DFT results

EuAg₅ (F4̄3m, #216) by MACE-MPA-0 (machine-learned potential) (remark: without LO-TO splitting) -> ω_max(Γ) 193 1/cm
ordered ZrS₀.₅Se₁.₅ (P3̄m1, #164) by r²SCAN+rVV10 (remark: without LO-TO splitting) -> ω_max(Γ) 311 1/cm
TaRu₅ (Cmmm, #65), on the lattice of TaNi5 by PET-OMat-S (machine-learned potential) (remark: without LO-TO splitting) -> ω_max(Γ) 331 1/cm
Ag₂ScInBr₆ (R3, #146) by DFT-r2SCAN (remark: without LO-TO splitting) -> ω_max(Γ) 217 1/cm
zirconium disulphide (R3̄m, #166), +1% biaxial strain in the (0001) plane, other dimensions held by r²SCAN+D3(BJ) (remark: without LO-TO splitting) -> ω_max(Γ) 345 1/cm [experiment: unstrained ZrS2 (P-3m1): highest zone-centre phonon 335 cm⁻¹ (Raman at room temperature)]
ordered Si₀.₅Sn₀.₅ (P6₃mc, #186), -1% biaxial strain in the (0001) plane by DFT-PBEsol (remark: without LO-TO splitting) -> ω_max(Γ) 351 1/cm
LaCoIrGe₂ (I4̄m2, #119) by DFT-r2SCAN (remark: without LO-TO splitting) -> ω_max(Γ) 264 1/cm
calcite-type zinc(II) carbonate by DFT-PBEsol (remark: without LO-TO splitting) -> ω_max(Γ) 1404 1/cm [experiment: highest zone-centre phonon 1408 cm⁻¹ (powder, Raman)]
SnSi7 (Cm) by GFN1-xTB (tight binding) (remark: without LO-TO splitting) -> ω_max(Γ) 469 1/cm
hafnium(IV) sulfide (P6₃mc, #186) by optB88-vdW (remark: without LO-TO splitting) -> ω_max(Γ) 329 1/cm [experiment: HfS2 (P-3m1): highest zone-centre phonon 336 cm⁻¹ (single crystal, Raman scattering)]
Fe2Al3Ga (C2), -1% biaxial strain in the (001) plane by DFT-PBEsol (remark: without LO-TO splitting) -> ω_max(Γ) 490 1/cm
NaLiCd2I6 (Cm) by DFT-PBEsol (remark: without LO-TO splitting) -> ω_max(Γ) 209 1/cm
PbCdSnTe₃ (Imm2, #44) by DFT-r2SCAN (remark: without LO-TO splitting) -> ω_max(Γ) 116 1/cm
TaNbPt4Al6 (I4/mmm) by PET-OMat-S (machine-learned potential) (remark: without LO-TO splitting) -> ω_max(Γ) 330 1/cm
LaPdSi (I41md), +1.5% uniaxial strain along [110] by PET-OMat-S (machine-learned potential) (remark: without LO-TO splitting) -> ω_max(Γ) 293 1/cm
Cu₃PTe₄ (P4̄3m, #215) by PET-OMat-S (machine-learned potential) (remark: without LO-TO splitting) -> ω_max(Γ) 244 1/cm
ZrTiSi (I4/mmm), -1.2% biaxial strain in the (001) plane by DFT-PBEsol (remark: without LO-TO splitting) -> ω_max(Γ) 358 1/cm
V₁₀AgAu (C2/m, #12) by DFT-r2SCAN (remark: without LO-TO splitting) -> ω_max(Γ) 331 1/cm
LiAl2NbO6 (R3) by DFT-PBEsol (remark: without LO-TO splitting) -> ω_max(Γ) 732 1/cm
K₃H₂F (Immm, #71), at 1.5 GPa by r²SCAN+D3(BJ) (remark: without LO-TO splitting) -> ω_max(Γ) 777 1/cm
Li2CdPbBr6 (R3) by DFT-r2SCAN (remark: without LO-TO splitting) -> ω_max(Γ) 226 1/cm
ordered Sn₀.₁₂₅Ge₀.₇₅Si₀.₁₂₅ (I4̄, #82) by DFT-PBEsol (remark: without LO-TO splitting) -> ω_max(Γ) 363 1/cm
MnNiCu₂ (I4/mmm, #139) by DFT-r2SCAN (remark: without LO-TO splitting) -> ω_max(Γ) 270 1/cm
methane (I4̄3m, #217), at 1.5 GPa by r²SCAN+D3(BJ) (remark: without LO-TO splitting) -> ω_max(Γ) 3175 1/cm
MnFe5 (F-43m), at 5 GPa by HISS (remark: doubtful: the run may have ended in a false, metastable or unconverged electronic or spin state; without LO-TO splitting) -> ω_max(Γ) 378 1/cm
MgSc₂HfO₆ (R3, #146) by DFT-HSE06 (remark: without LO-TO splitting) -> ω_max(Γ) 680 1/cm
Li3ClI2 (Imm2) by DFT-r2SCAN (remark: without LO-TO splitting) -> ω_max(Γ) 355 1/cm
PbNi2Sn2O7 (I4/mmm), on the lattice of BaNi2Sn2O7 by DFT-r2SCAN (remark: without LO-TO splitting) -> ω_max(Γ) 768 1/cm
SrNiCuAl (R3m, #160) by PET-OMat-S (machine-learned potential) (remark: without LO-TO splitting) -> ω_max(Γ) 335 1/cm
Rb₂KTlI₄ (P2/m, #10), -2.4% uniaxial strain along [100] by DFT-r2SCAN (remark: without LO-TO splitting) -> ω_max(Γ) 108 1/cm
BaSeSO₆ (R3, #146), +1.6% biaxial strain in the (0001) plane by PET-OMAD-S+D3(BJ) (machine-learned potential) (remark: without LO-TO splitting) -> ω_max(Γ) 1221 1/cm
tin monophosphide (C2/m, #12) by rVV10 (remark: without LO-TO splitting) -> ω_max(Γ) 294 1/cm